Calculated properties

Task: estimate the PET-OMAD-S (machine-learned potential) result for Al4PAs3 [Pmm2].
Answer: atomic volume 22.2 Å³/atom

Task: estimate the vdW-DF2 result for Li4PH [I41/a].
Answer: θ_D from the mean sound velocity 555.7 K

Q: What does GGA-PBEsol give for a neutral B_i center in AlBP2 [P-4m2, no. 115] (32-atom supercell)?
A: The calculated occupied-unoccupied gap is 0.000 eV.

Q: What does GGA-PBE give for a neutral V_W center in tungsten molybdenum silicide W2MoSi6 [Fmmm, no. 69] (27-atom supercell, elemental reference states)?
A: The ΔE_f is 3.26 eV.

Task: estimate the AM05 result for a neutral O_i center in AlSi2TaO8 [I-4m2, no. 119] (24-atom supercell, elemental reference states) (remark: doubtful: it includes the strain energy of another functional's geometry).
Answer: ΔE_f 2.63 eV

Q: What does HSE06@PBE give for a sheet of Ge2Sb2S5 [P-3m1] (2 layers)?
A: The calculated bandgap energy is 0.77 eV.

Q: What does rev-vdW-DF2 give for a Sb_Fe center in CdI2-type iron(II) iodide (substituted fraction x = 1/8)?
A: The mean density of states in a window of roughly ±0.4 eV centred on E_F is 0.907 states/eV per atom, the spin polarization around the Fermi energy is -10.24 %, the net spin magnetic moment per cell is 4.476 μ_B and the largest on-site spin moment is 3.335 μ_B.

Q: What does r²SCAN give for SiGe [Iba2]?
A: The average nearest-neighbor distance around Ge (CN = 4) is 2.441 Å.

Task: estimate the SCAN result for a neutral Ag_Al center (next to 4 Ag and 8 Al) in Ag-Al compound AgAl3 [Cmmm, no. 65] (32-atom supercell).
Answer: mean density of states in a window of roughly ±0.4 eV centred on E_F 0.342 states/eV per atom

Q: What does r²SCAN give for a (11-20) slab of scandium aluminum nitride Sc3AlN4 [R-3m, no. 166] (7.8-Å-thick slab) (remark: doubtful: it includes the strain energy of another functional's geometry)?
A: The surface energy γ is 2.91 J/m^2.

In the lab, CdSe (P63mc) shows an ionisation energy of 6.6 eV (photoemission threshold).
Q: What does LAK give for a (10-10)-oriented hexagonal cadmium selenide surface (14.8-Å-thick slab)?
A: The E_vac − E_VBM is 5.92 eV.

Q: What does GGA-PBEsol give for Ge3STe2 [Cm, no. 8]?
A: The bulk modulus B_0 is 46 GPa.

Task: estimate the GGA-PBE result for the tungsten rhenium cobalt phosphide WReCo2P2 [Pmn21, no. 31].
Answer: lattice constant a 3.789 Å, cell parameter along the b axis 5.717 Å, c 6.711 Å, density 12.56 g/cm^3, average nearest-neighbor distance 2.234 Å and shortest interatomic distance d_min 2.164 Å

Experiment gives bulk SnSe (orthorhombic layered Pmcn, Pnma) a smallest direct gap of 1.05 eV (300 K, polarised white-light reflection/transmission).
Task: estimate the rev-vdW-DF2 result for a two-dimensional (2D) nanosheet of alpha-tin selenide (thickness of 2 layers).
Answer: calculated direct gap E_g,dir 0.977 eV

In experiments on TiO2 (rutile, P42/mnm), the electron affinity is 4 eV (single crystal, vacuum-reduced n-type, derived using Au work function 4.9 eV, Au Schottky barrier height).
Task: estimate the GGA-PBE result for a (100)-oriented rutile titanium dioxide surface [P42/mnm, no. 136] (4.6-Å-thick slab).
Answer: EA 4.80 eV

Q: What does GGA-PBE give for a Sn_In center (4-fold site) in indium gallium sulfide InGaS3 [P1, no. 1] (substituted fraction x = 1/6)?
A: The ΔE_sub is 1.07 eV.